When PtSnO2 (space group R-3m) is calculated with TPSS, the density of states within about 0.2 eV of the Fermi energy is 0.431 states/eV per atom and the Fermi velocity averaged over the Fermi surface is 4.366 10⁵ m/s. We ran GGA-PBEsol on Li (space group Im-3m) (+1.6% isotropic strain within the (001) plane) and found that its density of states within about 0.2 eV of the Fermi energy is 0.480 states/eV per atom, its Fermi velocity averaged over the Fermi surface is 8.321 10⁵ m/s, its directionally averaged bare plasma frequency is 6.733 eV, its ωp (basal plane) is 6.700 eV, its free-carrier plasma energy in the c direction is 6.798 eV and its bulk resistivity × MFP, directional mean is 9.345 10⁻¹⁶ Ω m². Measurements on unstrained Li (Im-3m) find a plasma energy of 6.4 eV (by fitting optical data) and a plasma energy of 6.4 eV (Drude fit to optical data). When CaAl2Ga2 (space group P-3m1) is calculated with GGA-PBEsol, the density of states within about 0.2 eV of the Fermi energy is 0.464 states/eV per atom, the directionally averaged bare plasma frequency is 5.082 eV, the ωp (basal plane) is 5.548 eV, the free-carrier plasma energy in the c direction is 3.988 eV, the bulk resistivity × MFP, directional mean is 13.70 10⁻¹⁶ Ω m² and the resistivity–mean free path product in the basal plane is 11.57 10⁻¹⁶ Ω m². When fcc La (space group Fm-3m) (+2% (001) biaxial strain, out-of-plane dimension fixed) is calculated with r²SCAN, the density of states within about 0.2 eV of the Fermi energy is 1.867 states/eV per atom, the Fermi velocity averaged over the Fermi surface is 4.154 10⁵ m/s, the directionally averaged bare plasma frequency is 5.186 eV, the ωp (basal plane) is 5.191 eV, the free-carrier plasma energy in the c direction is 5.177 eV and the bulk resistivity × MFP, directional mean is 8.397 10⁻¹⁶ Ω m². We ran GGA-PBEsol on CsCl-type RuTi and found that its density of states within about 0.2 eV of the Fermi energy is 0.253 states/eV per atom, its Fermi velocity averaged over the Fermi surface is 7.468 10⁵ m/s, its directionally averaged bare plasma frequency is 4.969 eV and its bulk resistivity × MFP, directional mean is 14.53 10⁻¹⁶ Ω m². When TiTaN (space group P3m1) is calculated with r²SCAN, the density of states within about 0.2 eV of the Fermi energy is 0.255 states/eV per atom and the Fermi velocity averaged over the Fermi surface is 4.165 10⁵ m/s. When PtAg (space group R-3m) (at the lattice parameters of PtCu) is calculated with LDA, the density of states within about 0.2 eV of the Fermi energy is 0.381 states/eV per atom and the Fermi velocity averaged over the Fermi surface is 8.348 10⁵ m/s. We ran GGA-PBE on AgSb (space group P3m1) (remark: doubtful) and found that its density of states within about 0.2 eV of the Fermi energy is 0.414 states/eV per atom and its Fermi velocity averaged over the Fermi surface is 8.800 10⁵ m/s.